According to PET-OMat-S (machine-learned potential), tetragonal Ruddlesden-Popper Sr3Hf2O7 (under 3 GPa) has an atomic volume of 15 A^3/atom.

At the rev-vdW-DF2 level, Sn2Pb2SSe3 in Pm, no. 6 shows an atomic volume of 28 A^3/atom.

At the GGA-PBEsol level, ZrMnSn2 in Pmm2, no. 25 (spin polarisation off) shows an atomic volume of 19 A^3/atom.

At the PBE+D3(BJ) level, Ga2SeS in P-6m2, no. 187 (-2% uniaxial deformation along [1-100]) shows an atomic volume of 23 A^3/atom.

According to GGA-PBE, monoclinic HfO2 in P21/c has an atomic volume of 12 A^3/atom. In experiments on HfO2 (P21/c), the volume is 11.53 Å³/atom (diffraction).

According to DFT-LDA, CoPtSi4 in P4/mmm, no. 123 has an atomic volume of 14 A^3/atom.

According to GGA-PBEsol, BaSr2Mn3O9 in P-3m1, no. 164 (remark: not the ground state) has an atomic volume of 11 A^3/atom.

At the SevenNet-0 (machine-learned potential) level, YbZrS2F2 in P4mm shows an atomic volume of 15 A^3/atom.

According to SevenNet-l3i5 (machine-learned potential), AgCrZrTe4 in P2/m has an atomic volume of 28 A^3/atom.

According to GGA-PBEsol, LiC in Fm-3m, no. 225 has an atomic volume of 9 A^3/atom. In the lab, LiC (Immm) shows a volume of 11.99 Å³/atom (diffraction).

According to DFT-LDA, GeScSbTe4 in R3m (-1.6% biaxial strain in the (0001) plane) has an atomic volume of 28 A^3/atom.

According to GGA-PBE, h-WO3 in P6/mmm, no. 191 has an atomic volume of 15 A^3/atom. When WO3 (P6/mmm) is measured, the volume is 14.99 Å³/atom (diffraction).

At the PET-OMat-S (machine-learned potential) level, Hf2CoNiSi2 in R3m, no. 160 (-0.5% uniaxial deformation along [0001]) shows an atomic volume of 16 A^3/atom.

At the PBE+U level, CsSc2CrF10 in Pmma, no. 51 shows an atomic volume of 15 A^3/atom.

According to GGA-PBEsol, ScPb2SbO6 in P4/mmm, no. 123 (-3% uniaxial deformation along [110]) has an atomic volume of 13 A^3/atom.

According to SevenNet-l3i5 (machine-learned potential), TaNbCo6 in P4/mmm has an atomic volume of 12 A^3/atom.

At the SevenNet-0 (machine-learned potential) level, W2CrAlN2 in P4mm, no. 99 (remark: doubtful: it relaxed to a cell whose proportions differ from the given one's by over 8%) shows an atomic volume of 11 A^3/atom.

At the GGA-PBE level, rock salt NaI shows an atomic volume of 35 A^3/atom. Experimentally, NaI (Fm-3m) has a volume of 33.90 Å³/atom (diffraction).

At the r²SCAN+rVV10 level, rock-salt PbSe in Fm-3m (at 2 GPa) shows an atomic volume of 28 A^3/atom. Experimentally, PbSe (Fm-3m) at ambient pressure has a volume of 28.67 Å³/atom (298 K, diffraction).

At the PW91 level, Ba2SbTaO6 in Fm-3m, no. 225 shows an atomic volume of 16 A^3/atom.

At the PET-OMat-S (machine-learned potential) level, AuInSi in I4mm, no. 107 shows an atomic volume of 20 A^3/atom.

At the PET-OMat-S (machine-learned potential) level, TaIrSi2 in Pmn21, no. 31 (-1.5% (001) biaxial strain) shows an atomic volume of 14 A^3/atom.

According to MACE-MPA-0 (machine-learned potential), InGa4AlN6 in Cm, no. 8 (-1% uniaxial deformation along [100]) has an atomic volume of 12 A^3/atom.

According to rigid-ion Morse (force field), Ruddlesden–Popper Sr3Ti2O7 in I4/mmm (-2.4% uniaxial strain along [110]) has an atomic volume of 13 A^3/atom. In the lab, unstrained Sr3Ti2O7 (I4/mmm) shows a volume of 12.92 Å³/atom (diffraction).